1. iron chromium oxide FeCr₂O₄ (space group Fd3̄m): optB86b-vdW C33 247 GPa, C44 70.4 GPa, C66 70.4 GPa; vs expt.: C44 117 GPa (chromite, spinel, single crystal, 298 K)
2. CdSb (space group Pbca): r2SCAN+D4 K0 48 GPa
3. anatase (TiO₂): r2SCAN+D4 V/N 11 Å³ per atom; vs expt.: volume 11.37 Å³/atom (298 K, diffraction)
4. Pb₄V₂O₄(Se₂O₅)(SeO₃)₄ (space group Fdd2): revPBE+D3 (remark: D3 may have made this false) computed lowest direct bandgap 2.33 eV